{"formula": "AgRhSe2", "sg": "R-3m, #166", "case": "on the lattice of NaRhSe2", "xc": "DFT (LDA)", "calculated band gap [eV]": 0.00}
{"formula": "HfAgZn4", "sg": "P4/mmm, #123", "xc": "WC", "calculated band gap [eV]": 0.00}
{"formula": "LiZnSb", "sg": "F-43m", "xc": "rSCAN", "calculated band gap [eV]": 1.21}
{"formula": "Ca4BiTe2Br", "sg": "I4/mmm, #139", "xc": "BEEF-vdW", "calculated band gap [eV]": 1.30}
{"formula": "A15 Nb3Ir", "xc": "DFT-r2SCAN", "calculated band gap [eV]": 0.00, "experiment": "band gap 0 eV (a metal, no gap)"}
{"formula": "ScInAlN3", "sg": "P-3m1, #164", "xc": "DD-r²SCANH", "calculated band gap [eV]": 2.30}
{"formula": "Zn2PAt", "sg": "I-42d", "xc": "N12-SX", "calculated band gap [eV]": 2.27}
{"formula": "RbCs2K2F5", "sg": "C2/m", "xc": "r²SCAN0", "calculated band gap [eV]": 8.79}